{"formula": "HgAuS", "sg": "C2/m", "xc": "DFT (r2SCAN)", "calculated band gap Eg [eV]": 0.99}
{"formula": "BaDy₂PdO₅", "sg": "#127", "xc": "Boltzmann equation in r2SCAN", "off-diagonal share of the lattice thermal conductivity at 300 K from r2SCAN Boltzmann transport [%]": 14.22, "highest-to-lowest directional ratio of lattice thermal conductivity κl at 300 K obtained by solving the BTE with r2SCAN force constants": 1.33, "lattice thermal conductivity along the least conductive direction at 300 K (r2SCAN) [W m⁻¹ K⁻¹]": 2.90, "r2SCAN Boltzmann-equation mean phonon linewidth relative to frequency at 300 K [%]": 3.06, "direction-averaged lattice contribution to the thermal conductivity at 300 K from Boltzmann transport theory at the r2SCAN level [W m⁻¹ K⁻¹]": 3.22}
{"formula": "BaRuTeO₆", "sg": "#149", "xc": "hybrid DFT (HSE06)", "calculated smallest direct band-gap energy Eg,dir [eV]": 2.19}
{"formula": "AlB2-type USi₂", "expt.": "density 9.25 g/cm³ (β, hexagonal, theoretical density)", "xc": "DFT (r2SCAN)", "density ρ [g/cm^3]": 8.77, "energy above the lowest-energy combination of other phases [meV atom⁻¹]": -31, "cohesive energy (E_coh) [eV per atom]": 5.36, "density of states at the Fermi energy [per eV per atom]": 0.69}
{"formula": "GaAl₄Sb₅", "sg": "#44", "xc": "hybrid DFT (HSE06)", "κL along a at 300 K (HSE06, BTE) [W m⁻¹ K⁻¹]": 44.99, "BTE-calculated LTC along the b axis at 300 K using HSE06 [W m⁻¹ K⁻¹]": 34.11, "κL along c at 300 K (HSE06, phonon BTE) [W m⁻¹ K⁻¹]": 39.53, "Λ50 at 300 K (phonon BTE, HSE06) [nm]": 750.8, "κL,avg (300 K, isotopically pure, BTE, HSE06) [W m⁻¹ K⁻¹]": 40.40, "relative contribution of four-phonon processes to the scattering of heat-carrying modes at 300 K, from the Boltzmann transport equation with HSE06 [%]": 14.6}
{"formula": "CuMg₂AlSe₄", "sg": "#121", "xc": "a model fitted to full electron-phonon transport (PBEsol, on bands fitted to HSE06's)", "optimal orientation-averaged n-type S²σ from a model fitted to full e-ph matrix elements [μW/(cm K²)]": 5.3}
{"formula": "La₇Rh₅", "sg": "#12", "xc": "linear response in r2SCAN", "electron-phonon mass enhancement parameter λ at the r2SCAN level, after any spin-orbit coupling correction": 0.57}
{"formula": "CrV₂Te₄", "sg": "#8", "xc": "DFT (r2SCAN)", "red-green coordinate a* minus yellow-blue coordinate b*": 2.4}
{"formula": "SmNiSb2", "sg": "P4/nmm", "xc": "DFT (r2SCAN)", "density ρ [g/cm^3]": 8.16, "energy above the lowest-energy combination of other phases [meV atom⁻¹]": 48, "density of states at the Fermi energy [per eV per atom]": 0.57}
{"formula": "Ge2SiAs3", "sg": "C2/m", "xc": "r2SCAN+D4", "shear modulus μ [GPa]": 23, "Young's modulus (Y) [GPa]": 55}
{"formula": "Tb6As5", "sg": "C2/m", "xc": "DFT (r2SCAN)", "r2SCAN plasma frequency [eV]": 2.49, "line resistivity at 8 nm linewidth and 300 K (square cross-section, r2SCAN) [μΩ cm]": 65.1, "phonon-limited resistivity at 77 K from the Ziman formula (r2SCAN) [μΩ cm]": 4.51, "Drude relaxation time at 300 K (r2SCAN) [fs]": 28.4, "temperature coefficient of resistivity (TCR) due to electron-phonon scattering at 300 K, calculated with r2SCAN [% per K]": 0.358, "ratio of the resistivity along the least conductive direction to that along the most conductive": 1.21}
{"formula": "Ni8Ge2B3", "sg": "Pmmn", "xc": "r2SCAN+rVV10", "density ρ [g/cm^3]": 8.47, "energy above the lowest-energy combination of other phases [meV atom⁻¹]": -22, "cohesive energy (E_coh) [eV per atom]": 5.42, "density of states at the Fermi energy [per eV per atom]": 0.24}
{"formula": "MnP-type RuAs", "case": "(101)-oriented surface", "xc": "DFT (r2SCAN)", "workfunction [eV]": 4.97}
{"formula": "La₄GeSe₃", "sg": "#139", "xc": "phonons alone in r2SCAN, at 300 K", "conduction-electron mean free path at 300 K calculated with r2SCAN plus any correction for spin-orbit interaction [nm]": 8.8, "phonon contribution to the electrical resistivity at 300 K at the r2SCAN level, with any spin-orbit coupling (SOC) correction included [μΩ cm]": 25.39}
{"formula": "Hf₄Al₅", "sg": "#139", "case": "(101)-oriented surface", "xc": "DFT (r2SCAN)", "surface energy [J/m²]": 1.90}
{"formula": "rhombohedral Bi2Te3", "sg": "R-3m", "xc": "DFT (r2SCAN)", "e-ph coupling parameter for 0.05 doped holes per atom using the r²SCAN functional": 0.265, "logarithmic average phonon frequency ω_log at 0.05 holes per atom in r2SCAN [meV]": 6.1, "r2SCAN-based critical temperature for superconductivity in anisotropic theory under p-type doping of 0.05 holes per atom [K]": 0.0, "superconducting critical temperature Tc at a hole concentration of 0.05 per atom in r2SCAN [K]": 0.0}
{"formula": "ZnAl2Si", "sg": "P4/mmm", "xc": "r2SCAN+rVV10", "density ρ [g/cm^3]": 4.05, "energy above the lowest-energy combination of other phases [meV atom⁻¹]": 192, "cohesive energy (E_coh) [eV per atom]": 3.31, "density of states at the Fermi energy [per eV per atom]": 0.33}
{"formula": "zircon-type ScVO₄", "sg": "#141", "case": "temperature: 300", "xc": "hybrid DFT (HSE06)", "largest principal value of the lattice thermal conductivity tensor at 300 K (HSE06, phonon BTE) [W m⁻¹ K⁻¹]": 3.54, "κL,avg (300 K, isotopically pure, BTE, HSE06) [W m⁻¹ K⁻¹]": 3.52, "relative contribution of four-phonon processes to the scattering of heat-carrying modes at 300 K, from the Boltzmann transport equation with HSE06 [%]": 16.1, "Λ50 at 300 K (phonon BTE, HSE06) [nm]": 2.6, "κL along a at 300 K (HSE06, BTE) [W m⁻¹ K⁻¹]": 3.54, "BTE-calculated LTC along the b axis at 300 K using HSE06 [W m⁻¹ K⁻¹]": 3.54}
{"formula": "WMn₂B₄", "sg": "#71", "xc": "DFT (r2SCAN)", "net magnetic moment μ [μB per atom]": 0.60}
{"formula": "SrLaZnRuO₆", "sg": "#4", "xc": "hybrid DFT (HSE06)", "calculated smallest direct band-gap energy Eg,dir [eV]": 2.74}
{"formula": "Zr₄ON", "sg": "#164", "xc": "DFT (r2SCAN)", "bulk modulus B [GPa]": 170}
{"formula": "LiCr(CO3)2", "sg": "R-3", "case": "temperature: 300, grain: 20", "xc": "Boltzmann equation in PET-OMat, on a structure that the potential relaxed and DFT didn't", "remark": "without scattering by spins", "direction-averaged lattice thermal conductivity at 300 K from the phonon BTE with a machine-learning interatomic potential [W m⁻¹ K⁻¹]": 6.30, "lattice thermal conductivity (LTC) along the highest-LTC direction, MLFF-based BTE, 300 K [W m⁻¹ K⁻¹]": 8.26, "lattice contribution to the thermal conductivity at 300 K, minimized over direction (Boltzmann equation, ML interatomic potential) [W m⁻¹ K⁻¹]": 2.38, "highest-to-lowest directional ratio of lattice thermal conductivity κl at 300 K obtained by solving the BTE with a machine learning potential (MLP)": 3.48, "average lattice thermal conductivity without isotope scattering at 300 K from the Boltzmann transport equation with a machine-learned interatomic potential [W m⁻¹ K⁻¹]": 6.34, "MLIP lattice thermal conductivity in the a direction at 300 K from the phonon BTE [W m⁻¹ K⁻¹]": 8.26}
{"formula": "GeSiO₄", "sg": "#152", "case": "temperature: 600, bands: hse06, carriers: electrons, doping: 19", "xc": "r2SCAN's bands fitted to HSE06's (with spin-orbit coupling)", "bandgap of the input band structure (HSE06 with SOC) [eV]": 6.45}
{"formula": "La₄Cu₃Sb₈", "sg": "#121", "xc": "r2SCAN, from the Fermi surface", "⟨ωp⟩ [eV]": 4.47}
{"formula": "Ba₂Cd₃In", "sg": "#8", "xc": "r2SCAN+rVV10, from the optical spectrum", "Drude plasma frequency [eV]": 2.84}
{"formula": "HfMo₂O₆", "sg": "#136", "xc": "DFT (r2SCAN)", "formation energy [eV per atom]": -2.58}
{"formula": "InSiS₃", "sg": "#162", "xc": "HSE06+D3", "formation energy [eV per atom]": -0.71}
{"formula": "Ruddlesden-Popper Ba2PbO4", "sg": "I4/mmm", "xc": "phonons at Γ and the response to a field (r2SCAN)", "relative permittivity εr (static, AMSET input)": 26.6, "effective polar phonon energy [meV]": 44}
{"formula": "CdZnTe₂", "sg": "#122", "expt.": "Cd0.5Zn0.5Te (alloy, F-43m): thermal conductivity 2.473 W/(m K) (295 K, photopyroelectric diffusivity and effusivity)", "xc": "Boltzmann equation in r2SCAN", "off-diagonal share of the lattice thermal conductivity at 300 K from r2SCAN Boltzmann transport [%]": 1.98, "highest-to-lowest directional ratio of lattice thermal conductivity κl at 300 K obtained by solving the BTE with r2SCAN force constants": 1.08, "lattice thermal conductivity along the least conductive direction at 300 K (r2SCAN) [W m⁻¹ K⁻¹]": 5.20, "r2SCAN Boltzmann-equation mean phonon linewidth relative to frequency at 300 K [%]": 1.35, "direction-averaged lattice contribution to the thermal conductivity at 300 K from Boltzmann transport theory at the r2SCAN level [W m⁻¹ K⁻¹]": 5.48}
{"formula": "Bi₃AsTe₆", "sg": "#160", "xc": "DFT (r2SCAN)", "net magnetic moment μ [μB per atom]": 0.00}
{"formula": "LiCaAs", "sg": "#62", "xc": "vdW-DF-cx", "net magnetic moment μ [μB per atom]": 0.00}
{"formula": "GdPd", "sg": "#63", "expt.": "saturation magnetisation 2.02 T (CrB type, polycrystal, 3.95 K, vibrating sample magnetometer)", "xc": "DFT (r2SCAN)", "remark": "the magnetic order is undecided", "site magnetic moment (max.) [Bohr magnetons]": 7.13, "magnetization [T]": 1.89, "spin polarization ratio at the Fermi energy (absolute value) [%]": 2, "ferromagnetic stabilization energy relative to the lowest competing magnetic order [meV per magnetic atom]": 2}